Computed values

Within PBE, cubic cesium calcium tribromide is found to have a mean atomic volume of 38.5 Å^3/atom.

BaMnAu2 (P4/mmm) (-1% biaxial strain in the (110) plane) was studied in PBEsol, where its mean atomic volume equals 21.8 Å^3/atom.

Within SevenNet-0+D3(BJ) (machine-learned potential), monoclinic ordered MoSe₁.₇₅Te₀.₂₅ (Pm) (+1.5% biaxial strain in the (001) plane) is found to have a mean atomic volume of 21.1 Å^3/atom.

Within MACE-MPA-0 (machine-learned potential), monoclinic VTaO₄ (P2₁/c) is found to have a mean atomic volume of 11.5 Å^3/atom.

Na2Au2TeSe (Amm2) was studied in PBE, where its mean atomic volume equals 26.2 Å^3/atom.

As measured, unstrained Ga2O3 (C2/m) has a volume of 10.44 Å³/atom (273 K, diffraction). alpha-gallium sesquioxide (R3̄c) (+1.2% uniaxial strain along [0001]) was studied in PBE, where its mean atomic volume equals 10.2 Å^3/atom.

RbInZr2O6 (I-42m) (at 4 GPa) was studied in revPBE, where its mean atomic volume equals 13.7 Å^3/atom.

Within LDA, cubic CsCdF₃ (caesium cadmium fluoride) (Pm3̄m) is found to have a mean atomic volume of 16.8 Å^3/atom.

cubic PbInLi₂ (Fm3̄m) was studied in PBEsol, where its mean atomic volume equals 20.1 Å^3/atom.

Measurements on PdRb2C2 (P-3m1) find a volume of 26.30 Å³/atom (diffraction). trigonal PdRb₂C₂ (P3̄m1) was studied in PBE, where its mean atomic volume equals 27.6 Å^3/atom.

Within LDA, trigonal AlGa₂As₃ (P3m1) is found to have a mean atomic volume of 22.2 Å^3/atom.

Within PET-MAD-S 1.6 (machine-learned potential), Sc2InN3 (Immm) (at 6 GPa) is found to have a mean atomic volume of 11.4 Å^3/atom.

Within PBE, BaPd2PSb (P4mm) (-1% biaxial strain in the (001) plane) is found to have a mean atomic volume of 23.7 Å^3/atom.

Measurements on Dy2O3 (Ia-3) find a volume of 15.01 Å³/atom (diffraction). Within PBEsol, A-type dysprosium sesquioxide is found to have a mean atomic volume of 13.2 Å^3/atom.

Within PET-OMat-S (machine-learned potential), HfZrO4 (P21212) is found to have a mean atomic volume of 12.6 Å^3/atom.

RuRh (C2) (+1% biaxial strain in the (010) plane) was studied in PET-OMAD-S (machine-learned potential), where its mean atomic volume equals 13.5 Å^3/atom.